First-principles data

[PBE+D3] Cd₄ZnTe₅ (space group Imm2): cell volume per atom = 33.7 Å³ per atom
[PBEsol+D3(BJ)] Se (space group P3₁21): cell volume per atom = 22.4 Å³ per atom; vs observed: volume 26.10 Å³/atom (diffraction)
[DFT-LDA] AlBN2 (space group R3m): cell volume per atom = 8.0 Å³ per atom
[r2SCAN meta-GGA] ZnCdTe₂ (space group P-4m2): cell volume per atom = 31.5 Å³ per atom
[DFT (PBEsol)] PbBi (space group P4/mmm), -1% biaxial strain in the (110) plane: cell volume per atom = 30.3 Å³ per atom
[DFT (PBEsol)] TaNbC₂ (space group P-3m1): cell volume per atom = 11.6 Å³ per atom
[SevenNet-0 (machine-learned potential)] LiNbS₂ (space group P-6m2), -1.5% biaxial strain in the (0001) plane: cell volume per atom = 15.7 Å³ per atom; vs observed: unstrained LiNbS2 (P63/mmc): volume 15.49 Å³/atom (diffraction)
[DFT-LDA] Sn₃Ge₂ (space group P4/mbm), +1% uniaxial strain along [110]: cell volume per atom = 23.0 Å³ per atom